{"formula": "trigonal C2 Ge3 S2", "sg": "#143", "case": "arsenic incorporated on the sulfur sublattice (3-fold site), 1 in every 8 substituted", "xc": "r2SCAN", "density of states within about 0.4 eV of the Fermi energy [states/eV per atom]": 0.087}
{"formula": "tetragonal Co1 Cu2(110)", "sg": "#139", "case": "6.9 Å thick layer", "xc": "r2SCAN", "work function [eV]": 4.51}
{"formula": "HfZr2N3", "sg": "Immm", "case": "(010) surface, 4.5 Å film", "xc": "r2SCAN", "density of states within about 0.2 eV of the Fermi energy [states/eV per atom]": 0.398}
{"formula": "theta-Al₂O₃", "xc": "LDA", "calculated smallest direct gap [eV]": 4.674, "measured": "Al2O3 (α, R-3c): band gap 8.8 eV (300 K)"}
{"formula": "BaTeO3", "sg": "P21/m", "case": "(001) surface, 6.8 Å film", "xc": "r2SCAN", "calculated smallest direct gap [eV]": 4.215, "measured": "bulk BaTeO3 (P21/m): smallest direct gap 3.8 eV (powder, diffuse reflectance)"}
{"formula": "NiAg3Al6", "sg": "P-3m1", "xc": "PBEsol", "formation energy from the elements [eV/atom]": -0.14}
{"formula": "In2GaP3", "sg": "Imm2", "case": "(010) surface, 18.2 Å film", "xc": "HSE06@PBE", "calculated smallest direct gap [eV]": 1.780}
{"formula": "W2Se3Te", "sg": "C2/m", "case": "sheet, 2 layers", "xc": "PET-MAD-S 1.6+D3(BJ) (machine-learned potential)", "energy of cleavage [J/m²]": 0.44}